- C3Mo4 [Cmmm]: r2SCAN+SOC DOS within ~0.2 eV of EF 0.406 states/eV per atom
- B2W [R-3m]: PET-OMAD-S (machine-learned potential) (remark: without LO-TO splitting) highest phonon wavenumber at q = 0 (without LO–TO splitting) 730 cm-1
- AlBr6GeRb [P312]: LAK (remark: doubtful) direction-averaged hole mass mh (harmonic mean) 3.812 m_0
- S6Te2Zr [C2/m], ε_biax = -1% in the (001) plane: r2SCAN+D3(BJ) (remark: without LO-TO splitting) highest phonon wavenumber at q = 0 (without LO–TO splitting) 316 cm-1
- MgTe [R3m], ε_biax = +1% in the (0001) plane: mBEEF mean atomic volume 34 Å^3/atom; vs measured: unstrained MgTe (P63mc): volume 33.00 Å³/atom (diffraction)
- Cl4Rb3Tl [I4/mmm]: r²SCAN direction-averaged hole mass mh (harmonic mean) 0.704 m_0
- Mn4ScTi [F-43m], -3% (111) biaxial strain, out-of-plane dimension fixed: PET-OMat-S (machine-learned potential) wavenumber of the lowest-lying optical phonon at the Brillouin zone centre (negative if imaginary) 187.9 cm-1
- BaNb2O6 [C2/m]: SOGGA formation energy from the elements -2.9 eV atom⁻¹
- Au5Pd3Pt4 [Cm]: r²SCAN (remark: doubtful) mixing enthalpy with respect to P-3m1 PtPd2 and P-3m1 PtAu2 -32.52 meV per atom
- Au7Pd2 [P-31m]: PET-OMat-S (machine-learned potential) formation energy from the elements -0.1 eV atom⁻¹
- BiInTi6 [P-6m2]: LDA (remark: doubtful: it includes the strain energy of another functional's geometry) mixing enthalpy with respect to P63/mmc Ti3In and P63/mmc Ti3Bi -6.159 meV per atom
- NbO6Pb2Sn [R3m]: HSE03 DOS within ~0.2 eV of EF 0.207 states/eV per atom